{"compound": "2H-SnS₂", "system": "at 1.5 GPa", "method": "PBEsol on HSE06 bands + spin-orbit coupling", "orientation-averaged electron mobility at 300 K [cm²/(V s)]": 108.3, "ab-plane electron mobility μ_e at T = 300 K [cm²/(V s)]": 105.2, "electron mobility along the c axis at 300 K [cm²/(V s)]": 114.3, "hole mobility at 300 K averaged over x, y and z [cm²/(V s)]": 29.85, "hole mobility within the (001) plane at 300 K [cm²/(V s)]": 10.25, "hole mobility along the c axis at 300 K [cm²/(V s)]": 69.06, "experimental value": "SnS2 (P-3m1): electron mobility 46 cm²/(V s) (single crystal, 298 K, n-type, vapor transport, annealed 500 C in sulfur); SnS2 (P-3m1) at ambient pressure: electron mobility 51.5 cm²/(V s) (295 K, Hall mobility, highest value in a review's table), electron mobility 50 cm²/(V s) (single crystal)"}
{"compound": "GaAlN2", "space_group": "R3m", "method": "PBEsol on HSE06 bands + spin-orbit coupling", "orientation-averaged electron mobility at 300 K [cm²/(V s)]": 1297, "ab-plane electron mobility μ_e at T = 300 K [cm²/(V s)]": 1286, "electron mobility along the c axis at 300 K [cm²/(V s)]": 1320, "hole mobility at 300 K averaged over x, y and z [cm²/(V s)]": 60.44, "hole mobility within the (001) plane at 300 K [cm²/(V s)]": 82.66, "hole mobility along the c axis at 300 K [cm²/(V s)]": 15.98, "experimental value": "Al0.5Ga0.5N (alloy, P63mc): electron mobility 33.6 cm²/(V s) (film, doped, 1.4e+18 carriers per cm³, 295 K, Hall mobility, van der Pauw Hall effect), electron mobility 74 cm²/(V s) (film, 4.4e+18 carriers per cm³, n-type, Si-In co-doped); Al0.5Ga0.5N (alloy, wurtzite, P63mc): hole mobility 2.7 cm²/(V s) (film, 2.2e+17 carriers per cm³, p-type, Mg-doped, on AlN/sapphire template)"}